Crystal & Symmetry & Case & Functional & Remark & Result & measured \\
\hline
ScO2 & C2/m & -1.2% biaxial strain in the (001) plane & DFT (r2SCAN) & - & E_strain 3.104 meV/atom; ⟨σ∥⟩ (tension positive) -4.018 GPa & - \\
CO₂ & P4₂/mnm & - & HSE06+D3 & doubtful: two programs disagree under rVV10 & average volume per atom 15.1 Å3/atom & CO2 (Pa-3): volume = 14.82 Å³/atom (150 K, diffraction) \\
CdLa₃O₄ & R-3m & constrained to the Cm3CdO4 lattice & DFT (r2SCAN) & - & N(E) within ~0.4 eV of EF 0.330 states/eV per atom & - \\
CoMnPt₂ & I4/mmm & - & SevenNet-l3i5 (machine-learned potential) & not the ground state & arithmetic mean of the Voigt and Reuss shear moduli 83.56 GPa; VRH-averaged elastic modulus E 212.3 GPa; elastic stiffness constant C11 214.5 GPa; elastic stiffness constant C12 117.2 GPa; elastic stiffness constant C13 114.2 GPa; elastic stiffness constant C33 271.9 GPa & - \\
O₈V₂W & Cmm2 & (001)-plane biaxial strain: +1%, cell clamped out of plane & DFT (r2SCAN) & - & calculated VBM–CBM gap 1.24 eV & - \\
C14H12N2Se4 & P-1 & at 2 GPa & M06 & - & calculated Eg (direct) 1.935 eV & - \\
Ag₂GeTe₃ & Cmc2₁ & biaxially strained by -1.5% in the (100) plane & DFT (r2SCAN) & - & E_strain 2.936 meV/atom; ⟨σ∥⟩ (tension positive) -0.968 GPa & - \\
RbBaP & F-43m & - & DFT (r2SCAN) & - & formation energy from the elements -0.79 eV per atom & - \\